First-principles data

U2MoB6 (space group Pbam) by PBEsol, at 300 K with vibrations → volume at 300 K with vibrations by PBEsol 10.61 Å³ per atom
SrHfSiO5 (space group C2/c, #15) by PBEsol, at 300 K with vibrations → volume at 300 K with vibrations by PBEsol 13.35 Å³ per atom
AgBS2 (space group I-42d, #122) by PBEsol, at 300 K with vibrations → volume at 300 K with vibrations by PBEsol 15.84 Å³ per atom
lithium scandium cobalt silicide (LiSc2CoSi2) (space group P-62m, #189) by PBEsol, at 300 K with vibrations → volume at 300 K with vibrations by PBEsol 15.56 Å³ per atom
beryllium technetium nitride (Be2TcN3) (space group P6_3/mmc, #194) by PBEsol, at 300 K with vibrations → volume at 300 K with vibrations by PBEsol 8.18 Å³ per atom
LuThPd2 (space group Amm2) by PBEsol, at 300 K with vibrations → volume at 300 K with vibrations by PBEsol 22.23 Å³ per atom
Rh-Pt-Al compound Rh4Pt2Al7 (space group R-3m, #166) by PBEsol, at 300 K with vibrations → volume at 300 K with vibrations by PBEsol 14.30 Å³ per atom
Al4CO4 (space group Cc, #9) by PBEsol, at 300 K with vibrations → volume at 300 K with vibrations by PBEsol 12.03 Å³ per atom [experiment: Al4CO4 (Cmc21): volume 12.46 Å³/atom (diffraction)]
Cs2ZnSiS4 (space group C2, #5) by PBEsol, at 300 K with vibrations → volume at 300 K with vibrations by PBEsol 30.53 Å³ per atom
alpha-LiMgP by PBEsol, at 300 K with vibrations → volume at 300 K with vibrations by PBEsol 18.05 Å³ per atom
calcium lutetium oxide (CaLu2O4) (space group Fd-3m, #227) by PBEsol, at 300 K with vibrations → volume at 300 K with vibrations by PBEsol 14.88 Å³ per atom [experiment: CaLu2O4 (Pnma): volume 13.29 Å³/atom (diffraction)]
Lu2CdSnO6 (space group R3) by PBEsol, at 300 K with vibrations → volume at 300 K with vibrations by PBEsol 13.17 Å³ per atom